DFT results

| formula | symmetry | case | method | remark | result | measured |
|---|---|---|---|---|---|---|
| Ce2Ru2Sn | #65 | - | the Hubbard-I limit (on PBEsol, with multiplets scaled to measurement) | - | f-ion valence in the Hubbard-I approximation 3; energy cost of promoting an electron from the occupied bands into the f states within Hubbard-I 4.3 eV | - |
| Sr3Sc2O6 | #139 | - | DFT (r2SCAN) | - | ΔEf -3.37 eV per atom | - |
| Co | Fm-3m | - | r2SCAN+rVV10 | - | V/N 10.7 Å3/atom | volume 11.13 Å³/atom (291 K, diffraction) |
| Cu2SnSe2S | Cmc21 | - | DFT (r2SCAN) | - | net magnetization 0.00 μB/atom | - |
| HfVO4 | #12 | - | DFT (r2SCAN) | - | shear modulus 53 GPa; Young's modulus E 142 GPa | - |
| CsCl-type CaHg(211) surface | - | - | DFT (r2SCAN) | - | surface energy γ 0.76 J m-2 | - |
| Dy3Fe6Ge5 | #71 | - | r2SCAN+DMFT at 600 K with a fixed double counting, paramagnetic | 4f levels left out; 4f moments left out | DMFT spectral gap in the paramagnetic state 0.0 eV; instantaneous local moment (DFT+DMFT) 2.335 Bohr magnetons | - |
| ScAsO3 | #62 | - | hybrid DFT (HSE06) | - | modulus of elasticity (HSE06) 184 GPa; shear modulus 72 GPa; K0 135 GPa; lowest shear modulus over all planes and directions 52.8 GPa; ratio of minimum linear compressibility to volume compressibility 20.8 % | - |
| Ba4AlSbO8 | Cmmm | - | the RPA on formation and cohesion (on r2SCAN's orbitals) | - | RPA atomization energy per atom 5.18 eV per atom; RPA energy of formation ΔEf -2.84 eV per atom | - |
| Bi2CuO4 | P4/ncc | - | DFT (r2SCAN) | - | maximum on-site magnetic moment 0.62 Bohr magnetons; μ_0M_s 0.00 T; energy change from FM to the most stable non-FM ordering -11 meV per magnetic atom | ordered moment 0.85 μB (for Cu, by neutron diffraction) |
| CuBSeS(010) surface | #9 | - | DFT (r2SCAN) | - | ionization potential (IP) 5.35 eV | - |
| Ba2FeUO6 | #225 | - | DFT (r2SCAN) | - | shear modulus 72 GPa; Young's modulus E 185 GPa | - |
| Na2Mg(SO4)2 | #147 | - | derived from diffusion Monte Carlo on cohesion (with LDA's fixed nodes) and from the RPA on formation and cohesion (on r2SCAN's orbitals) | - | RPA underestimate of E_coh 0.22 eV per atom | - |
| half-Heusler MgPdSb | - | - | DFT (r2SCAN) | - | ΔEf -0.67 eV per atom | - |
| La11V12O36 | #1 | - | DFT (r2SCAN) | - | volumetric mass density 6.37 g/cm3; decomposition energy (negative if stable) 7 meV atom⁻¹; cohesive energy 6.67 eV per atom | - |
| SrYScTe4 | #10 | - | r2SCAN+rVV10 | - | shear modulus 23 GPa; Young's modulus E 58 GPa | - |
| HfCoGa2 | I4mm | (110) surface, no spin | DFT (r2SCAN) | - | electron work function 4.63 eV | - |
| MnAlB | #63 | - | DFT (r2SCAN) | - | maximum on-site magnetic moment 2.37 Bohr magnetons; μ_0M_s 0.00 T; magnitude of the spin polarization at the Fermi level 0.00 %; energy change from FM to the most stable non-FM ordering -97 meV per magnetic atom | - |
| Mg4TeSe3(01-12) surface | #166 | - | r2SCAN+rVV10 | - | surface energy γ 0.64 J m-2 | - |
| V3MoO6 | #148 | start: HSE06 | DFT (HSE06) | - | HSE06 starting-point band gap for G0W0 1.67 eV | - |
| Li2InBi | #225 | - | r2SCAN+rVV10 | - | K0 35 GPa | - |
| In3VO6 | R-3 | - | G0W0 from HSE06 | - | spin-conserving Eg^dir (G0W0/HSE06) 2.25 eV; CBM spin splitting ΔE_CBM (G₀W₀/HSE06) 0.09 eV; Eg (G0W0/HSE06) 1.93 eV; exchange splitting of the valence band maximum from G0W0 on top of HSE06 2.34 eV | - |
| MAX-phase V2GaC | - | - | DFT (PBEsol) | - | net magnetization 0.00 μB/atom | - |
| CaCo4(TeO3)4Cl2 | #15 | - | HSE06+D3 | - | calculated energy gap 4.06 eV | - |